Calculated properties

NiOs3Al4 (space group Im-3m, No. 229) was studied in GGA-PBEsol, where its bulk modulus equals 233 GPa.

Within GGA-PBEsol, zircon-type LuVO4 is found to have a bulk modulus of 147 GPa. Measurements on LuVO4 (I41/amd) find a bulk modulus of 147 GPa (powder, high-pressure X-ray diffraction in methanol-ethanol).

TaNb3C4 (space group Pm-3m, No. 221) was studied in GGA-PBE, where its bulk modulus equals 308 GPa.

Within GGA-PBEsol, hcp Zn (space group P63/mmc) is found to have a bulk modulus of 87 GPa. Experiment gives it a bulk modulus of 59.8 GPa (300 K).

Within PET-OMAD-S (machine-learned potential), In2AsN (space group P-4m2) is found to have a bulk modulus of 82 GPa.

Within GGA-PBEsol, alpha-LiAlO2 is found to have a bulk modulus of 148 GPa.

Hf3Ge (space group Pm-3n) was studied in PET-OMAD-S (machine-learned potential), where its bulk modulus equals 111 GPa.

NbMo (space group P4/nmm, No. 129) (2 + 2 superlattice) was studied in MACE-MPA-0 (machine-learned potential), where its bulk modulus equals 243 GPa.